First-principles data

Task: estimate the GFN1-xTB (tight binding) result for ordered AlAs0.75Sb0.25 in No. 25 ((100)-plane biaxial strain: -1.6%).
Answer: cell volume per atom 22.1 Å^3/atom

Experimentally, unstrained ScAlO3 (Pnma) has a volume of 9.30 Å³/atom (293 K, diffraction).
Task: estimate the rigid-ion Morse (force field) result for scandium aluminate (ScAlO3) in No. 8 (ε_[001] = -2.4%, uniaxial).
Answer: cell volume per atom 11.1 Å^3/atom

In experiments on unstrained Be2C (Fm-3m), the volume is 6.77 Å³/atom (diffraction).
Q: What does CHGNet 0.3.0 (machine-learned potential) give for beryllium carbide (Be2C) in No. 225 (ε_[110] = +1.5%, uniaxial)?
A: The cell volume per atom is 6.8 Å^3/atom.

Q: What does PET-OMAD-S (machine-learned potential) give for Sn4Ge9Pb3 in No. 156?
A: The cell volume per atom is 28.9 Å^3/atom.